Compound & Space group & Case & Method & Remark & Result & experiment \\
\hline
HfSiC2 & P63mc & - & GGA-PBEsol & doubtful: it includes the strain energy of another functional's geometry & formation energy 0.0 eV/atom & - \\
InGaSe2 & P4/mmm & - & PW91 & without LO-TO splitting & highest zone-center phonon frequency 149 cm-1 & - \\
Nb2CSn MAX phase & - & - & GGA-PBEsol & - & density of states within about 0.2 eV of the Fermi level 0.431 states/eV per atom & - \\
YCr6Ge6 & P6/mmm & uniaxial [0001] strain of -0.5% & GGA-PBEsol & - & density of states within about 0.4 eV of the Fermi level 0.805 states/eV per atom; energy relative to the unstrained cell 0.484 meV/atom; uniaxial stress, positive in tension -1.858 GPa & - \\
ZrSn4S10 & P-3m1 & under biaxial strain of +0.8% in the (0001) plane & PBE+D3(BJ) & - & strain normal to the (0001) plane -0.637 % & - \\
Cd2SeTe & P3m1 & on the lattice of Hg2SeTe & GGA-PBEsol & doubtful: the gap is so narrow that the bands may be crossed or inverted & calculated band gap 0.1 eV & - \\
TiWRuAl2 & I4mm & uniaxial [100] strain of +2% & GGA-PBEsol & doubtful & energy relative to the unstrained cell 1.734 meV/atom & - \\
YSc4In2N7 & R3m & - & PET-OMAD-S (machine-learned potential) & - & volume 12 Å³/atom & - \\
Ba3CdCrO6 & R-3c & - & PBE+U & - & net magnetic moment 0.0 μB/atom & - \\
Rb2InAlSe4 & I-42m & - & GGA-PBEsol & - & volume 29 Å³/atom & - \\
NbWO4 & Cmmm & - & r²SCAN & doubtful: the average over energy may be far from the value at the Fermi level itself, and can even change the other way & density of states within about 0.2 eV of the Fermi level 0.488 states/eV per atom & - \\
LiCaGa & P-6m2 & - & r²SCAN & - & volume 23 Å³/atom & - \\
AlN & F-43m & +2.25% biaxial strain in the (111) plane & MEAM (force field) & - & volume 11 Å³/atom & unstrained AlN (P63mc): volume 10.43 Å³/atom (diffraction) \\
GeSiO4 & F-43m & - & r²SCAN & doubtful & formation energy -2.3 eV/atom & - \\
DyFePb & Pnma & - & GGA-PBE & - & lattice constant a 7.381 Å; lattice constant b 4.677 Å; lattice constant c 7.813 Å & - \\
WMoCo2 & Cmmm & constrained to the TaMoCo2 lattice & SCAN & - & density of states within about 0.2 eV of the Fermi level 0.863 states/eV per atom; mean Fermi velocity 3.876 10⁵ m/s; spin polarisation near the Fermi level -17.56 %; largest spin moment on one atom 0.818 μB & - \\
CaCd2P2 & P-3m1 & -1.6% uniaxial strain along [11-20] & GGA-PBEsol & without LO-TO splitting & highest zone-center phonon frequency 259 cm-1 & - \\
CrGaS2I2 & - & freestanding sheet & GGA-PBEsol & - & electron affinity 5.0 eV & - \\
InGaP2 & R-3m & - & LAK & doubtful: it includes the strain energy of another functional's geometry & formation energy 0.0 eV/atom & - \\
AgSb2Au & Cmmm & pressure: 3 GPa & LDA & - & volume 21 Å³/atom & - \\
CoAgCu & P3m1 & - & EAM (force field) & - & shear modulus (Hill average) 38.64 GPa; Young's modulus (Hill average) 105.7 GPa; elastic constant C11 199.2 GPa; elastic constant C12 105.2 GPa; elastic constant C13 93.62 GPa; elastic constant C33 219.0 GPa & - \\
SrCaCd4Bi4 & P2/m & under biaxial strain of -3% in the (001) plane & PET-MAD-S 1.6 (machine-learned potential) & - & energy relative to the unstrained cell 12.64 meV/atom; mean in-plane stress, positive in tension -2.156 GPa & - \\
RuWO5 & P4/nmm & - & LDA & doubtful: it includes the strain energy of another functional's geometry & energy relative to the I4mm order -31.16 meV/atom & - \\
KMgNiO6I & P312 & under biaxial strain of +3.6% in the (0001) plane & CHGNet 0.3.0+D3(BJ) (machine-learned potential) & - & volume 16 Å³/atom & - \\
ZnIn2O4 & Pnma & uniaxial [100] strain of -2.4% & MACE-MPA-0 (machine-learned potential) & - & energy relative to the unstrained cell 3.862 meV/atom; uniaxial stress, positive in tension -3.694 GPa & - \\
Ge3Si3N8 & Pm & - & GGA-PBE & - & hole mass (harmonic mean over directions) 1.287 m_e & - \\
ZnSn5O6 & - & freestanding sheet & GGA-PBE & - & calculated smallest direct gap 2.761 eV & - \\
InGaNSb & Pm & - & HSE & - & calculated band gap 0.0 eV & - \\
Hf5TiC2N4 & P-3m1 & - & GGA-PBEsol & - & density of states within about 0.4 eV of the Fermi level 0.268 states/eV per atom & - \\
GaAlTe3 & C2/m & - & rev-vdW-DF2 & doubtful: it includes the strain energy of another functional's geometry & formation energy -0.3 eV/atom & - \\
trigonal GeSb4Te7 & - & - & rev-vdW-DF2 & - & formation energy -0.1 eV/atom & formation enthalpy -135.32 kJ/mol (layered tetradymite-like, 298 K, silver-saturated, extrapolated from 455-505 K, EMF of galvanic cells) \\
Si5C3Ge2 & P3m1 & - & PET-MAD-S 1.6 (machine-learned potential) & - & volume 14 Å³/atom & - \\